DFT results

Li60AgNb11O60 (space group P2/m)
functional: r²SCAN
volume per atom: 9.7 Å³ per atom

ThRu$_{3}$ (space group Pmma)
functional: r²SCAN
volume per atom: 18.0 Å³ per atom

Fe2NiPd (space group Pmma)
functional: r²SCAN
volume per atom: 12.6 Å³ per atom

Ag5CuB10O18 (space group #4)
functional: r²SCAN
volume per atom: 10.0 Å³ per atom

Y$_{5}$GaS$_{4}$ (space group I4/m)
functional: r²SCAN
volume per atom: 22.1 Å³ per atom

Zn$_{2}$SnSiN$_{4}$ (space group Pc)
functional: r²SCAN
volume per atom: 11.8 Å³ per atom

MgCd$_{2}$O$_{3}$ (space group P-3m1)
functional: r²SCAN
volume per atom: 11.8 Å³ per atom

Sr$_{3}$In$_{4}$Ga$_{2}$As$_{6}$ (space group C2/m)
functional: r²SCAN
volume per atom: 27.2 Å³ per atom

barium erbium niobate (Ba2ErNbO6) (space group I4/m)
functional: r²SCAN
volume per atom: 14.9 Å³ per atom

Sc$_{3}$As$_{2}$S (space group Immm)
functional: r2SCAN+rVV10
volume per atom: 19.4 Å³ per atom

La8YRu27Si17C (space group Amm2), no spin
functional: r²SCAN
volume per atom: 16.4 Å³ per atom

Cu$_{24}$AsSe$_{9}$S$_{2}$ (space group P1)
functional: r²SCAN
volume per atom: 16.4 Å³ per atom

ScZrNbAl$_{3}$ (space group R3m)
functional: r²SCAN
volume per atom: 18.9 Å³ per atom

FeAlCrO$_{4}$ (space group P4$_{1}$22)
functional: r2SCAN+U
volume per atom: 10.1 Å³ per atom

Ac$_{2}$SiF$_{2}$ (space group P-3m1)
functional: r2SCAN+rVV10
volume per atom: 24.8 Å³ per atom

KTa$_{2}$Mo$_{2}$Si$_{8}$N$_{16}$ (space group Amm2)
functional: r²SCAN
volume per atom: 12.3 Å³ per atom

Tm$_{2}$ZrNi$_{2}$ (space group P-1)
functional: BEEF-vdW
volume per atom: 20.5 Å³ per atom

Y3BiO3 (space group Pm-3n)
functional: r²SCAN
volume per atom: 18.7 Å³ per atom

Ba2PdTiO6 (space group Fm-3m)
functional: r2SCAN+rVV10
volume per atom: 12.7 Å³ per atom

RhPb$_{2}$ (space group I4/mcm)
functional: r²SCAN
volume per atom: 22.2 Å³ per atom
lab value: volume = 21.64 Å³/atom (diffraction)

AlP$_{2}$O$_{6}$NH$_{3}$F (space group P3)
functional: r²SCAN
volume per atom: 10.0 Å³ per atom

Pd3Hg7 (space group Im-3m)
functional: r²SCAN
volume per atom: 21.9 Å³ per atom

TbCo2As2 (space group I4/mmm)
functional: r²SCAN
volume per atom: 15.7 Å³ per atom

TaNbS (space group P4/nmm)
functional: r²SCAN
volume per atom: 17.7 Å³ per atom